Computed values

crystal; symmetry; case; method; atomic volume [Å³/atom]; measured
NiAs-type VS; -; -; SCAN; 13.2; volume = 14.21 Å³/atom (diffraction)
Al2Y; #227; -; DFT-PBE; 20.3; -
ordered AlP0.6As0.4; #8; -; DFT-PBEsol; 21.4; -
Mo3NbTaAl; #35; -; PET-OMat-S (machine-learned potential); 16.5; -
ordered CdSe0.2Te0.8; #160; -; bond-order (force field); 32.7; -
FeRuBi2O6; #146; -0.8% biaxial strain in the (0001) plane; MACE-MPA-0 (machine-learned potential); 12.9; -
MnN; #119; -0.75% biaxial strain in the (001) plane; DFT-PBE; 9.9; -
FeSi; #216; -; DFT-PBEsol; 16.6; -
Mo2WTaP4; #25; -1.6% biaxial strain in the (001) plane; RPBE; 14.9; -
PdPt3SiGe3; #6; -; DFT (r2SCAN); 16.0; -
RhTa3O8; P2/m; -; vdW-DF2; 12.7; -
ordered AlP0.25As0.75; #25; +3% biaxial strain in the (001) plane; CHGNet 0.3.0 (machine-learned potential); 23.0; -